First-principles data

When InScCu$_{2}$ (Immm, no. 71) is calculated with DFT (r2SCAN), the mean atomic volume is 16.1 Å³ per atom. In the lab, InScCu2 (Fm-3m) shows a volume of 16.09 Å³/atom (diffraction).
We ran hybrid DFT (HSE06) on BaMnFeP$_{2}$ (I$\bar{4}$m2, no. 119) and found that its calculated VBM–CBM gap is 0.00 eV.
When KRhSe2 (R3m) is calculated with PET-OMAD-S (machine-learned potential), the C$_{44}$ is 25.38 GPa, the Poisson's ratio (Voigt–Reuss–Hill average) is 0.289, the longitudinal wave speed c$_{L}$ in a polycrystal is 4.074 km/s, the S-wave velocity of the polycrystalline material is 2.220 km/s and the Debye characteristic temperature from elastic data is 261.7 K.
We ran hybrid DFT (HSE06) on TiRh2Al (Fm-3m) and found that its calculated VBM–CBM gap is 0.00 eV.
When In$_{3}$Ga$_{3}$As$_{4}$Sb$_{2}$ (P3m1, no. 156) is calculated with DFT (r2SCAN), the formation energy per atom is -0.31 eV per atom.
When ScAlN$_{2}$ (C2/m, no. 12) is calculated with DFT (r2SCAN), the Debye characteristic temperature from elastic data is 725.3 K.
We ran hybrid DFT (HSE06) on Mg$_{2}$ZnCd$_{3}$Se$_{3}$Te$_{3}$ (Cm, no. 8) and found that its electron effective mass is 0.15 m_0.
We ran DFT-PBEsol on B$_{2}$NP (Pmn2$_{1}$, no. 31) ([010] axis strained uniaxially by -0.75%) (remark: without LO-TO splitting) and found that its highest phonon wavenumber at q = 0 (without LO–TO splitting) is 1009 cm-1.